First-principles data

magnesium metagermanate in R3 was studied in DFT-r2SCAN (remark: doubtful), where its hole mass (harmonic mean over directions) equals 2.403 m_e.

SrLaScO4 in I4mm was studied in WC (remark: doubtful), where its hole mass (harmonic mean over directions) equals 0.940 m_e.

Pu2O3 in P-3m1 (+1.2% uniaxial strain along [11-20]) was studied in DFT-r2SCAN, where its magnetic moment equals 2.00 μB per atom.

Experimentally, CdTe (P63mc) has a density of 5.9 g/cm³ (wurtzite, 300 K) and a = 4.57, c = 7.47 Å (wurtzite, 298 K). Within DFT-PBEsol, wurtzite CdTe in P63mc is found to have a density of 5.821 g/cm³, a mean distance to the nearest neighbour of 2.811 Å, a lattice constant a of 4.585 Å, a lattice constant c of 7.521 Å and a mean distance from the Cd site to its 4 nearest neighbours of 2.812 Å.

Within DD-PBE0, K2SrCdSb2 in P-4m2 is found to have a calculated smallest direct gap of 1.238 eV.

ordered PbMg0.5Zn0.5Te2 in Pmmm was studied in OFR2 (remark: doubtful: it includes the strain energy of another functional's geometry), where its formation energy equals -0.39 eV per atom.

Within DFT-PBEsol, CoLa2C2 in I4/mmm is found to have a density of 6.690 g/cm³, a mean distance to the nearest neighbour of 2.113 Å, a lattice constant a of 3.844 Å, a lattice constant c of 12.12 Å and a mean distance from the Co site to its 2 nearest neighbours of 1.769 Å.

Experiment gives C4H5N2O3P (P21/c) at ambient pressure a volume of 10.90 Å³/atom (293 K, diffraction). C4H5N2O3P in P21/c (at 1 GPa) was studied in r²SCAN+D3(BJ), where its volume equals 9.5 Å³ per atom.

Within mBJ, BaZrHf2O7 in C2 (lattice parameters set to BaZrTi2O7 values) (remark: doubtful) is found to have a hole mass (harmonic mean over directions) of 2.664 m_e.

Within DFT-PBEsol, Mn5Co6Zn in Cmmm is found to have a density of 8.711 g/cm³, a mean distance to the nearest neighbour of 2.401 Å, a lattice constant a of 3.961 Å, a lattice constant b of 11.88 Å, a lattice constant c of 5.617 Å and a mean distance from the Zn site to its 8 nearest neighbours of 2.472 Å.

Within DFT-PBEsol, CaWMnP2 in I-4m2 is found to have a lattice constant a of 3.918 Å, a lattice constant c of 10.51 Å, a density of 7.014 g/cm³, a mean distance to the nearest neighbour of 2.507 Å, a shortest distance from W to its first shell of neighbours of 2.369 Å and a longest distance from W to its first shell of neighbours of 2.369 Å.

SrNiCoSn2 in P4/nmm was studied in PET-OMat-S (machine-learned potential), where its volume equals 21.0 Å³ per atom.

Within MACE-MPA-0 (machine-learned potential), SbScO3 in R3m is found to have a formation energy of -2.55 eV per atom.

HfTi2Te6 in P-31m (+2.4% (0001) biaxial strain) was studied in HSE06+D3(BJ) (remark: doubtful: the average over energy may be far from the value at the Fermi level itself, and can even change the other way), where its density of states within about 0.2 eV of the Fermi level equals 0.211 states/eV per atom.

Pb2Cd2SnSe5 in P-1 was studied in MACE-MPA-0 (machine-learned potential), where its volume equals 26.9 Å³ per atom.

Within r²SCAN+rVV10+SOC, NbMo2S3Te2Se in Cm is found to have a density of states within about 0.2 eV of the Fermi level of 0.308 states/eV per atom.